At the r²SCAN level, Ti2V2CN in C2/m (+0.5% biaxial strain in the (001) plane) shows a calculated Eg of 0.00 eV.
According to r2SCAN+rVV10, tetragonal Li2MnF6 (lithium hexafluoromanganate(IV)) in #136 (-2.4% biaxial strain in the (001) plane) has a harmonic average of the effective mass of holes over crystal directions of 5.471 m₀ and a largest atomic spin magnetic moment of 2.778 μ_B.
At the PET-OMat-S (machine-learned potential) level, rhombohedral AlB3N2As2 in #160 shows a mean atomic volume of 11.3 Å³/atom.
According to revPBE, a sheet of P (-0.8% biaxial strain in its plane) has an electron affinity χ of 4.07 eV.
According to WC, cubic Sn2LaLiO6 in #225 has a me* of 0.20 m₀.
At the vdW-DF-C09 level, Ba2BiTaO6 in P21/c shows a ΔHf of -2.75 eV atom⁻¹.
According to r²SCAN, monoclinic InB4Sb5 in #8 has a theoretical density of 6.095 g/cm3, an avg. NN distance rNN of 2.339 Å, a lattice parameter a of 12.90 Å, a length of lattice vector b of 3.853 Å, a cell parameter along the c axis of 9.595 Å and a β angle of the conventional unit cell of 118.8 degrees.
According to PBE, LuF3 in Pm-3m has a static dielectric constant κ of 6.0. Experiment gives LuF3 (Pnma) a static permittivity of 9.093 (along a, 295 K, polarized infrared reflectance).
At the RPBE level, Zr3SiO8 in Immm shows a calculated Eg of 2.63 eV.
At the PBEsol level, cubic barium stannate (-0.75% uniaxial strain along [110]) (remark: without LO-TO splitting) shows a highest phonon wavenumber at q = 0 (without LO–TO splitting) of 623 cm^-1. When BaSnO3 (cubic perovskite, Pm-3m) is measured, the highest zone-centre phonon is 723 cm⁻¹ (single crystal, LO3 mode, flux-grown, far-IR spectroscopy).
According to LDA, monoclinic SnSSe in #8 has a calculated Eg of 0.55 eV. Measurements on SnSSe (alloy, P-3m1) find a band gap of 1.59 eV (nanostructure, diffuse reflectance).
According to PBE, trigonal Zn2MgS3 in #156 has a mean atomic volume of 21.5 Å³/atom.
According to PBEsol, HfGa in P-6m2 has a ΔHf of -0.28 eV atom⁻¹.
According to SevenNet-l3i5 (machine-learned potential), tetragonal Ti4LaBa2LiO12 in #139 has a minimum optical phonon frequency ω_min at the Γ point (imaginary modes negative) of -196.2 cm^-1.
According to PBE, a sheet of GeSb2STe3 (+3% uniaxial strain in its plane, at right angles to a shortest lattice vector) (remark: doubtful) has an E_vac − E_VBM of 5.00 eV.
According to WC, monoclinic CoPd4PtSi3 in #6 (+2.25% shear strain between [001] and [010]) has a magnetic moment per atom of 0.09 μ_B/atom.
At the r²SCAN level, rhombohedral Ga2InAlS6 in #146 shows a calculated Eg of 1.65 eV.
According to PBEsol, wurtzite zinc selenide in #186 (+1% biaxial strain in the (0001) plane) (remark: doubtful) has a one-third of the trace of the high-frequency dielectric tensor of 7.303 and an orientationally averaged refractive index in the long-wavelength limit of 2.702. Experimentally, unstrained ZnSe (F-43m) has an electronic permittivity of 5.7 and a refractive index of 2.42 (infrared).
According to LDA, rhombohedral ZnSnN2 (zinc tin nitride) in #160 (+1% biaxial strain in the (0001) plane) has a total energy per atom referenced to zero strain of 2.605 meV per atom and a mean in-plane stress σ∥ (positive = tensile) of 3.235 GPa.
At the vdW-DF-C09 level, PbSiCSn in R3m shows a calculated Eg of 0.00 eV.
According to PW91, CuPt-ordered In0.5Al0.5P in #160 has a harmonic average of the effective mass of holes over crystal directions of 0.257 m₀.
According to r2SCAN+D3(BJ), tetragonal SrK2H2Cl2 in #123 (at 4 GPa) has a calculated smallest direct gap of 3.122 eV.
According to PBE, orthorhombic ordered W0.5Mo0.5O3 in #35 (+1% uniaxial strain along [010]) has a maximum first-shell Mo–neighbour separation r_max of 1.791 Å and an average transverse strain of -0.372 %.
According to LDA, orthorhombic Ga2NbTi in #47 has a mean atomic volume of 15.1 Å³/atom.